Sc3Rh5B2 (P4/mbm): theory against experiment

Volume. Calculations give 13.79 Å³/atom with r²SCAN, 14.02 Å³/atom with PBE and 13.67 Å³/atom with r²SCAN+rVV10. Measurements give 13.68 Å³/atom (diffraction).